DFT results

Formula & Space group & Method & Remark & Result & measured \\
\hline
ilmenite-type zinc tin trioxide & #148 & r2SCANh & - & calculated least direct gap 3.28 eV; density 6.82 g/cm³; energy above competing phases 56 meV/atom & optical gap = 3.7 eV (at an unstated temperature, by optical absorption) \\
zinc cobalt sulfide ZnCo$_2$S$_4$ & #227 & HSE06 hybrid DFT & - & calculated least direct gap 2.49 eV & - \\
erbium scandium oxide Er$_4$Sc$_2$O$_9$ & #12 & HSE06 hybrid DFT & 4f levels left out & calculated least direct gap 5.58 eV & - \\
thallium palladium selenide Tl$_2$PdSe$_2$ & #55 & HSE06 hybrid DFT & - & calculated least direct gap 0.85 eV & - \\